Calculated properties

Ga7Cu2Sr3 [C2/m] was studied in DFT-PBEsol, where its lowest optical phonon frequency at Γ (imaginary shown as negative) equals 71.44 cm-1.
MoUC2(0 1 0) surface [Pnma] (7.9 Å thick film) was studied in DFT (r2SCAN), where its average DOS within approximately ±0.2 eV of the Fermi level equals 1.248 states/eV per atom.
Within rVV10, the point defect v_{S} (q = 0) (site 4 of 4) in ZrSSe [P3m1] (supercell size: 36 atoms) (remark: doubtful: the moment doesn't fit the electron count, so bands are partly filled on this k-mesh) is found to have a total magnetic moment per cell of 1.744 Bohr magnetons and a largest on-site spin moment of 0.287 Bohr magnetons.
Within HSEsol, the (001) surface of Rh8Sn [I4/mmm] (3.8 Å film) (remark: doubtful: it includes the strain energy of another functional's geometry) is found to have a surface energy γ of 2.48 J/m².
Within DFT-PBEsol, Y8Si3Ge5O28 [P1] is found to have an effective mass of electrons of 0.51 mₑ.
Measurements on LiBr (Fm-3m) find a band gap of 7.6 eV. LiBr [F-43m] was studied in r²SCAN+D3(BJ)-ATM, where its calculated maximum bandgap in the neighbourhood of the Fermi energy equals 5.720 eV and its calculated energy separation between the highest filled and lowest empty states equals 5.720 eV.
Within optB86b-vdW, Sb substituting for Ge (next to 2 Ni and 1 Pt) in Zr2PtNiGe4 [Pm] (1 in 16) (remark: doubtful: it includes the strain energy of another functional's geometry) is found to have a substitution energy of 0.33 eV.
Sn substituting for Ga (4-fold site) in Ca2AgGa3Ge4 [C222] (1 in 9) was studied in DFT (r2SCAN), where its average DOS within approximately ±0.4 eV of the Fermi level equals 0.280 states/eV per atom.